formula & symmetry & method & remark & result & lab value \\
\hline
Cu2SnS3 & Cmc21 & r2SCAN & may be too low, without LO-TO splitting & max. phonon frequency 366 cm^-1 & - \\
full-Heusler GaZrNi2 & - & r2SCAN & - & max. phonon frequency 230 cm^-1; phonon band centre 147 cm^-1; Debye characteristic temperature from the first moment of the phonon spectrum 283 K; largest gap in the phonon spectrum 22 cm^-1; zero-point vibrational energy 27.4 meV per atom; heat capacity per unit mass at constant volume and 298 K 0.342 kJ/(kg K) & Debye temperature = 300 K (Heusler, calorimetric, low-temperature specific heat) \\
Ca4BiNTe & Cmcm & r2SCAN+rVV10 & - & max. phonon frequency 477 cm^-1; phonon band centre 179 cm^-1; Debye characteristic temperature from the first moment of the phonon spectrum 344 K; largest gap in the phonon spectrum 0 cm^-1; zero-point vibrational energy 33.3 meV per atom; heat capacity per unit mass at constant volume and 298 K 0.316 kJ/(kg K) & - \\
Mn3ZnO7 & R-3 & r2SCAN+U & - & max. phonon frequency 729 cm^-1; highest LO phonon frequency at Γ 713 cm^-1; phonon band centre 426 cm^-1; Debye characteristic temperature from the first moment of the phonon spectrum 817 K; largest gap in the phonon spectrum 0 cm^-1; zero-point vibrational energy 79.2 meV per atom & - \\
B3N3H3Br3 & Pnma & r2SCAN+rVV10 & - & max. phonon frequency 3539 cm^-1; highest LO phonon frequency at Γ 3539 cm^-1; phonon band centre 838 cm^-1; Debye characteristic temperature from the first moment of the phonon spectrum 1607 K; largest gap in the phonon spectrum 2019 cm^-1; zero-point vibrational energy 155.8 meV per atom & - \\
InZrF5 & P21/c & r2SCAN & - & max. phonon frequency 621 cm^-1; phonon band centre 245 cm^-1; Debye characteristic temperature from the first moment of the phonon spectrum 470 K; largest gap in the phonon spectrum 23 cm^-1; zero-point vibrational energy 45.5 meV per atom; heat capacity per unit mass at constant volume and 298 K 0.501 kJ/(kg K) & - \\
PdLaSb2 & P4/nmm & r2SCAN+rVV10 & - & max. phonon frequency 173 cm^-1 & - \\
alpha-PbO2-type tin dioxide & - & r2SCAN & - & max. phonon frequency 746 cm^-1; phonon band centre 387 cm^-1; Debye characteristic temperature from the first moment of the phonon spectrum 742 K; largest gap in the phonon spectrum 12 cm^-1; zero-point vibrational energy 71.9 meV per atom; heat capacity per unit mass at constant volume and 298 K 0.366 kJ/(kg K) & SnO2 (P42/mnm): Debye temperature = 555 K (single crystal, from elastic constants, from ultrasonic elastic constants) \\
Ni3GeSe2S2 & C2 & r2SCAN & may be too low, without LO-TO splitting & max. phonon frequency 354 cm^-1 & - \\
CuMnO2 & C2/m & r2SCAN+U & - & max. phonon frequency 710 cm^-1; highest LO phonon frequency at Γ 705 cm^-1; phonon band centre 339 cm^-1; Debye characteristic temperature from the first moment of the phonon spectrum 650 K; largest gap in the phonon spectrum 0 cm^-1; zero-point vibrational energy 63.0 meV per atom & - \\
Ga6Fe6Y & Immm & r2SCAN & - & max. phonon frequency 303 cm^-1; phonon band centre 185 cm^-1; Debye characteristic temperature from the first moment of the phonon spectrum 356 K; largest gap in the phonon spectrum 0 cm^-1; zero-point vibrational energy 34.5 meV per atom; heat capacity per unit mass at constant volume and 298 K 0.358 kJ/(kg K) & - \\
potassium nickel trichloride & P63cm & r2SCAN+U & - & max. phonon frequency 290 cm^-1; phonon band centre 149 cm^-1; Debye characteristic temperature from the first moment of the phonon spectrum 286 K; largest gap in the phonon spectrum 0 cm^-1; zero-point vibrational energy 27.7 meV per atom; heat capacity per unit mass at constant volume and 298 K 0.580 kJ/(kg K) & - \\
Ge3TeSe2 & P3m1 & r2SCAN+rVV10 & - & max. phonon frequency 204 cm^-1; phonon band centre 113 cm^-1; Debye characteristic temperature from the first moment of the phonon spectrum 218 K; largest gap in the phonon spectrum 0 cm^-1; zero-point vibrational energy 21.1 meV per atom; heat capacity per unit mass at constant volume and 298 K 0.289 kJ/(kg K) & - \\
CuY3GeS7 & P63 & r2SCAN & - & max. phonon frequency 436 cm^-1; highest LO phonon frequency at Γ 436 cm^-1; phonon band centre 210 cm^-1; Debye characteristic temperature from the first moment of the phonon spectrum 402 K; largest gap in the phonon spectrum 34 cm^-1; zero-point vibrational energy 39.0 meV per atom & - \\
Bi4Sc2Ba3 & C2/m & r2SCAN+rVV10 & may be too low, without LO-TO splitting & max. phonon frequency 240 cm^-1 & - \\
Ga2CuAgO4 & P-6m2 & r2SCAN & - & max. phonon frequency 758 cm^-1; highest LO phonon frequency at Γ 758 cm^-1; phonon band centre 338 cm^-1; Debye characteristic temperature from the first moment of the phonon spectrum 648 K; largest gap in the phonon spectrum 29 cm^-1; zero-point vibrational energy 62.8 meV per atom & - \\
MnNiP2O7 & C2 & r2SCAN+U & - & max. phonon frequency 1220 cm^-1; highest LO phonon frequency at Γ 1208 cm^-1; phonon band centre 485 cm^-1; Debye characteristic temperature from the first moment of the phonon spectrum 930 K; largest gap in the phonon spectrum 202 cm^-1; zero-point vibrational energy 90.2 meV per atom & - \\
ordered Mg0.75Cd0.25Te & P-43m & r2SCAN+rVV10 & - & max. phonon frequency 287 cm^-1; highest LO phonon frequency at Γ 287 cm^-1; phonon band centre 146 cm^-1; Debye characteristic temperature from the first moment of the phonon spectrum 279 K; largest gap in the phonon spectrum 80 cm^-1; zero-point vibrational energy 27.1 meV per atom & - \\
Sr2Sn(OH)8 & P21/c & r2SCAN & - & max. phonon frequency 3768 cm^-1; phonon band centre 881 cm^-1; Debye characteristic temperature from the first moment of the phonon spectrum 1691 K; largest gap in the phonon spectrum 1770 cm^-1; zero-point vibrational energy 163.9 meV per atom; heat capacity per unit mass at constant volume and 298 K 0.647 kJ/(kg K) & - \\
MnCrTiP3O12 & R3c & r2SCAN+U & - & max. phonon frequency 1268 cm^-1; highest LO phonon frequency at Γ 1268 cm^-1; phonon band centre 496 cm^-1; Debye characteristic temperature from the first moment of the phonon spectrum 951 K; largest gap in the phonon spectrum 224 cm^-1; zero-point vibrational energy 92.2 meV per atom & - \\
magnesium chromate & Cmcm & r2SCAN & - & max. phonon frequency 1053 cm^-1; highest LO phonon frequency at Γ 1053 cm^-1; phonon band centre 434 cm^-1; Debye characteristic temperature from the first moment of the phonon spectrum 832 K; largest gap in the phonon spectrum 333 cm^-1; zero-point vibrational energy 80.7 meV per atom & - \\
RbAl(NH2)4 & P4/n & r2SCAN+rVV10 & - & max. phonon frequency 3553 cm^-1; phonon band centre 1109 cm^-1; Debye characteristic temperature from the first moment of the phonon spectrum 2128 K; largest gap in the phonon spectrum 1831 cm^-1; zero-point vibrational energy 206.3 meV per atom; heat capacity per unit mass at constant volume and 298 K 1.00 kJ/(kg K) & - \\
VCeO4Cl & C2/m & r2SCAN & - & max. phonon frequency 977 cm^-1; highest LO phonon frequency at Γ 977 cm^-1; phonon band centre 322 cm^-1; Debye characteristic temperature from the first moment of the phonon spectrum 618 K; largest gap in the phonon spectrum 199 cm^-1; zero-point vibrational energy 59.9 meV per atom & - \\
Cr4GeSe8 & F-43m & r2SCAN & may be too low, without LO-TO splitting & max. phonon frequency 296 cm^-1 & - \\
AlCa2F7 & Pnma & r2SCAN & - & max. phonon frequency 705 cm^-1; highest LO phonon frequency at Γ 705 cm^-1 & - \\
Sr2GeSe2S2 & Ama2 & r2SCAN+rVV10 & - & max. phonon frequency 392 cm^-1; highest LO phonon frequency at Γ 392 cm^-1; phonon band centre 165 cm^-1; Debye characteristic temperature from the first moment of the phonon spectrum 317 K; largest gap in the phonon spectrum 60 cm^-1; zero-point vibrational energy 30.8 meV per atom & - \\
CaFe2Ti2(PO4)6 & R3 & r2SCAN+U & - & max. phonon frequency 1211 cm^-1; highest LO phonon frequency at Γ 1202 cm^-1; phonon band centre 484 cm^-1; Debye characteristic temperature from the first moment of the phonon spectrum 928 K; largest gap in the phonon spectrum 265 cm^-1; zero-point vibrational energy 90.0 meV per atom & - \\
Ba2VO9P2 & C2/c & r2SCAN+U & - & max. phonon frequency 1141 cm^-1; highest LO phonon frequency at Γ 1135 cm^-1; phonon band centre 442 cm^-1; Debye characteristic temperature from the first moment of the phonon spectrum 847 K; largest gap in the phonon spectrum 253 cm^-1; zero-point vibrational energy 82.1 meV per atom & - \\
olivine CoMgSiO4 & - & r2SCAN+U & - & max. phonon frequency 1036 cm^-1; highest LO phonon frequency at Γ 1036 cm^-1; phonon band centre 443 cm^-1; Debye characteristic temperature from the first moment of the phonon spectrum 849 K; largest gap in the phonon spectrum 214 cm^-1; zero-point vibrational energy 82.3 meV per atom & - \\
In2AgAsS2 & I-4m2 & r2SCAN+rVV10 & may be too low, without LO-TO splitting & max. phonon frequency 312 cm^-1 & - \\
PtGd2BaO5 & P4/mbm & r2SCAN & - & max. phonon frequency 725 cm^-1; phonon band centre 269 cm^-1; Debye characteristic temperature from the first moment of the phonon spectrum 517 K; largest gap in the phonon spectrum 125 cm^-1; zero-point vibrational energy 50.1 meV per atom; heat capacity per unit mass at constant volume and 298 K 0.260 kJ/(kg K) & - \\
ordered Mg0.5Cd0.5S & I-42d & r2SCAN & - & max. phonon frequency 395 cm^-1; highest LO phonon frequency at Γ 395 cm^-1; phonon band centre 211 cm^-1; Debye characteristic temperature from the first moment of the phonon spectrum 406 K; largest gap in the phonon spectrum 27 cm^-1; zero-point vibrational energy 39.3 meV per atom & - \\